DFT results

Crystal & Space group & Case & Method & Remark & Result & experimental value \\
\hline
C4H4Cl2HgN2O & P2_1/c & under 3 GPa & DSH+SOC & - & computed smallest direct gap 5.597 eV & - \\
Cr3 Ga1 Ho3 & Cmcm & - & GGA-PBE & - & formation energy 0.1 eV/atom & - \\
Sn7Te & Fm-3m & - & r²SCAN & - & density 7.130 g/cm³; mean distance to the nearest neighbour 3.405 Å; lattice constant a 9.630 Å; mean distance from the Sn site to its 12 nearest neighbours 3.405 Å & - \\
Fe1 Mn6 W1 & Amm2 & - & PET-OMat-S (machine-learned potential) & - & formation energy 0.1 eV/atom & - \\
YLiGa & C2/m & - & AM05 & - & computed band gap 0.0 eV & - \\
Hf3GeO & Cmcm & - & GGA-PBEsol & - & computed band gap 0.0 eV & - \\
Pb3CdS2Se2 & R3m & -1.5% biaxial strain in the (11-20) plane & PET-OMAD-S (machine-learned potential) & - & energy relative to the unstrained cell 2.708 meV/atom; mean in-plane stress, positive in tension -1.175 GPa & - \\
Hf2 O8 Pb1 Zr1 & P-42m & - & HSE & - & onset of strong absorption (10 per μm) 4.166 eV; reflectance at 589 nm 14.96 %; refractive index at 589 nm 2.261; extinction coefficient at 589 nm 0.000; refractive index at 193 nm 2.588; extinction coefficient at 193 nm 0.268 & - \\
Co2 Ni3 Pt2 & C2/m & uniaxial strain ε = +2.4% along [010] & LDA & - & density of states within about 0.2 eV of the Fermi level 1.183 states/eV per atom; spin polarisation near the Fermi level -60.65 %; largest spin moment on one atom 1.707 μB & - \\
P3 Sb1 Si2 Zn2 & C2 & keeping the Zn2Si2P3As lattice & r²SCAN & - & hole mass (harmonic mean over directions) 0.234 m_e & - \\
V4C2InSn & P-6m2 & - & AM05 & doubtful: the average over energy may be far from the value at the Fermi level itself, and can even change the other way & density of states within about 0.2 eV of the Fermi level 0.761 states/eV per atom & - \\
Au1 Fe1 Ga2 Rh4 & P4/mmm & (001) biaxial strain, ε = +1.5% & GGA-PBEsol & - & magnetic moment 0.6 μB/atom & - \\
AsSb & Fm-3m & - & r2SCAN+rVV10 & doubtful: the k-mesh, or the interpolation on it, may be too coarse & density of states within about 0.2 eV of the Fermi level 0.292 states/eV per atom; mean Fermi velocity 7.564 10⁵ m/s & - \\
Hg1 In3 Sr1 & I4mm & - & GGA-PBEsol & - & density of states within about 0.2 eV of the Fermi level 0.253 states/eV per atom & - \\
Pd3Co2In2 & C2/m & - & MVS & doubtful: the average over energy may be far from the value at the Fermi level itself, and can even change the other way & density of states within about 0.2 eV of the Fermi level 0.756 states/eV per atom & - \\
Ge2 Pt2 Zn1 & P-3m1 & - & rVV10 & - & density of states within about 0.2 eV of the Fermi level 0.431 states/eV per atom & - \\
Ba1 Ni1 Pb3 & I4mm & - & LDA & - & density of states within about 0.2 eV of the Fermi level 0.376 states/eV per atom & - \\
Cd5 Sc4 Ti1 & P4/mmm & - & HISS & - & density of states within about 0.2 eV of the Fermi level 0.466 states/eV per atom; spin polarisation near the Fermi level -5.89 %; largest spin moment on one atom 1.248 μB & - \\
BaAl2GeO6 & R-3 & - & r²SCAN & - & volume 13 Å³/atom & - \\
Fe12GaGe3 & Imm2 & spins ferromagnetic & GGA-PBEsol & - & formation energy -0.1 eV/atom & - \\
Ge1 O3 Sn1 & R3m & - & HSE & doubtful: two programs disagree under PBEsol & computed band gap 2.0 eV & - \\
Cu2Ag7 & P-31m & at 6 GPa & HSE03 & - & volume 16 Å³/atom & - \\
MoB & I41/amd & at 6 GPa & LDA & - & volume 10 Å³/atom & MoB (I41/amd) at ambient pressure: volume 10.23 Å³/atom (diffraction) \\
C3 Cl3 N3 & C2/c & - & rVV10 & - & computed band gap 3.5 eV & - \\
Mo1 Pt3 & Pmmn & - & GGA-PBEsol & - & density of states within about 0.2 eV of the Fermi level 0.713 states/eV per atom; shear modulus (Hill average) 111.7 GPa; Young's modulus (Hill average) 298.4 GPa; Poisson's ratio (Hill average) 0.335; longitudinal speed of sound in a polycrystal 4.882 km/s; transverse speed of sound in a polycrystal 2.430 km/s & - \\
MnGe & P213 & spins up-up-down-down & AM05 & - & computed band gap 0.0 eV & MnGe (P213): band gap 0 eV (a metal, no gap) \\
Ge1 Li8 O8 Sn1 & Amm2 & [010]–[001] shear strain: +4.5% & GW (G0W0@r2SCAN) & - & onset of strong absorption (10 per μm) 6.361 eV; reflectance at 589 nm 5.955 %; refractive index at 589 nm 1.646; extinction coefficient at 589 nm 0.000; refractive index at 193 nm 1.994; extinction coefficient at 193 nm 0.171 & - \\
SiCl4 & I-43m & at 2 GPa & r2SCAN+D4 & - & volume 27 Å³/atom & - \\
Br6 In2 Na1 Y1 & R3 & - & r²SCAN & - & lowest optical phonon at the zone centre (negative if imaginary) 29.34 cm⁻¹ & - \\
Cu1 Fe1 S3 & R-3 & - & r²SCAN & doubtful: it includes the strain energy of another functional's geometry & formation energy -0.2 eV/atom & - \\
ordered GaSe0.25S0.75 & P1 & - & MACE-MPA-0+D3(BJ) (machine-learned potential) & - & volume 23 Å³/atom & - \\
Nb5Pd2 & I4/mmm & - & MACE-MPA-0 (machine-learned potential) & - & lowest optical phonon at the zone centre (negative if imaginary) 68.62 cm⁻¹ & - \\